Simulation summary

orthorhombic BaNb6O16 (#38); r²SCANh; calculated E_g: 2.92 eV
SrCa4O5 (R-3m); HSE06; calculated E_g: 5.06 eV
triclinic Hg3GeO4 (#1); r²SCANh; calculated E_g: 3.11 eV
ZnCrO4 (Cmcm); HSE06; calculated E_g: 3.38 eV
orthorhombic V5AlC2 (#71); r²SCAN; calculated E_g: 0.00 eV
chalcopyrite MgGeP2; DD-r²SCANH with spin-orbit coupling; calculated E_g: 2.25 eV [experiment: MgGeP2 (sphalerite, F-43m): band gap = 2.0 eV]
monoclinic SrP3 (#12); TASK; calculated E_g: 0.88 eV
orthorhombic Sr3Hf2O7 (#68); PBE0; calculated E_g: 6.42 eV
monoclinic Cu2ZnSnTe3Se (#8); HSE06; calculated E_g: 0.52 eV
cubic Na3RhF6 (#225); r²SCAN+rVV10; calculated E_g: 2.74 eV
monoclinic Sr2InTaO6 (#14); HSE06; calculated E_g: 5.88 eV [experiment: band gap = 3.84 eV (powder, diffuse reflectance)]
triclinic La2W2O9 (#2); DD-r²SCANH with spin-orbit coupling; calculated E_g: 5.27 eV